{"formula": "VSrNaO4", "sg": "Cmcm, orthorhombic", "xc": "r²SCAN", "volume [Å³/atom]": 15.3}
{"formula": "HgLi2SiO4", "sg": "I-42m, tetragonal", "xc": "r²SCAN", "heat of formation [eV per atom]": -2.13}
{"formula": "Ga3Nb5", "sg": "I4/mcm, tetragonal", "xc": "GGA-PBEsol", "volume [Å³/atom]": 16.4, "expt.": "volume 16.78 Å³/atom (diffraction)"}
{"formula": "Al3Dy", "sg": "R-3m, rhombohedral", "xc": "r²SCAN", "volume [Å³/atom]": 19.2}
{"formula": "GaBa2Ge", "sg": "Amm2, orthorhombic", "case": "(001) face", "xc": "r²SCAN", "surface energy [J m⁻²]": 0.26}
{"formula": "Ruddlesden-Popper Mn2Sr3O7", "case": "double counting: following, bands: pbesol, kelvin: 600", "xc": "PBEsol+DMFT at 600 K", "percentage of magnetic-ion-derived states at the poorer edge of the DMFT gap Eg, reported as 0 if Eg is zero or set by a wide band [%]": 59}
{"formula": "OsLa6O12", "sg": "R-3, rhombohedral", "xc": "r²SCAN", "volume [Å³/atom]": 16.0}
{"formula": "Zn2Zr4O", "sg": "C2/m, monoclinic", "xc": "derived from VASP (r²SCAN) and from the RPA on formation and cohesion (on r²SCAN's orbitals)", "unsigned error in the DFT E_form relative to RPA [eV per atom]": 0.052}
{"formula": "Tl2CoF4", "sg": "I4/mmm", "case": "(001) surface", "xc": "r²SCAN", "VBM depth below vacuum [eV]": 4.11}
{"formula": "BeLi4F6", "sg": "Cc, monoclinic", "xc": "HSE", "computed band gap [eV]": 10.30}
{"formula": "MgSnP2", "sg": "I-42d", "xc": "r²SCAN", "energy release (−ΔE) on reactive uptake of O2 [eV per molecule]": 9.24, "first-step gravimetric O2 capacity [%]": 3.9}
{"formula": "CeSrH5", "sg": "Cc, monoclinic", "xc": "r²SCAN", "crystal density [g/cm³]": 4.34, "signed distance to the hull of all other phases (positive above) [meV/atom]": 10, "cohesive energy per atom [eV per atom]": 3.14}
{"formula": "Co3YGeB", "sg": "P6/mmm, hexagonal", "case": "(10-11) face", "xc": "r²SCAN", "surface energy [J m⁻²]": 1.95}
{"formula": "Co4YB", "sg": "P6/mmm, hexagonal", "xc": "r²SCAN", "volume [Å³/atom]": 12.3, "expt.": "volume 12.54 Å³/atom (diffraction)"}
{"formula": "SnKSb", "sg": "P6_3mc, hexagonal", "case": "(0001) face", "xc": "r²SCAN", "surface energy [J m⁻²]": 0.37}
{"formula": "hemimorphite (Zn4Si2O7(OH)2·H2O)", "xc": "G₀W₀@r²SCAN", "computed smallest vertical QP gap minus fundamental QP gap (G₀W₀ without e–h interaction) [eV]": 0.26}
{"formula": "NbNiSr2O6", "sg": "I4/m, tetragonal", "xc": "r²SCAN", "volume [Å³/atom]": 12.0}
{"formula": "rock-salt ThC", "case": "no spin", "xc": "r²SCAN", "bulk modulus B0 [GPa]": 139, "expt.": "ThC (Fm-3m): bulk modulus 147 GPa (for a composition of about ThC₀.₉₅, at 300 K, by x-ray diffraction under pressure, on a powder)"}
{"formula": "MnCaSe2", "sg": "R-3m, rhombohedral", "xc": "HSE", "computed smallest direct band-gap energy Eg,dir [eV]": 2.92, "computed Eg (with SOC) [eV]": 2.79}
{"formula": "NbAcO4", "sg": "I4_1/a, tetragonal", "xc": "r²SCAN", "modulus of elasticity in shear [GPa]": 36, "modulus of elasticity [GPa]": 98}
{"formula": "Sr2GeS4", "sg": "P2_1/m, monoclinic", "xc": "r²SCAN", "volume [Å³/atom]": 25.4}
{"formula": "chalcopyrite SnCdP2", "sg": "I-42d, tetragonal", "xc": "HSE", "computed band gap [eV]": 1.20, "expt.": "band gap 1.17 eV (chalcopyrite)"}
{"formula": "Pb3GeO5", "sg": "P2_1, monoclinic", "xc": "r²SCANh", "computed band gap [eV]": 3.38}
{"formula": "B3 BeSe", "xc": "r²SCAN+rVV10", "heat of formation [eV per atom]": -0.94}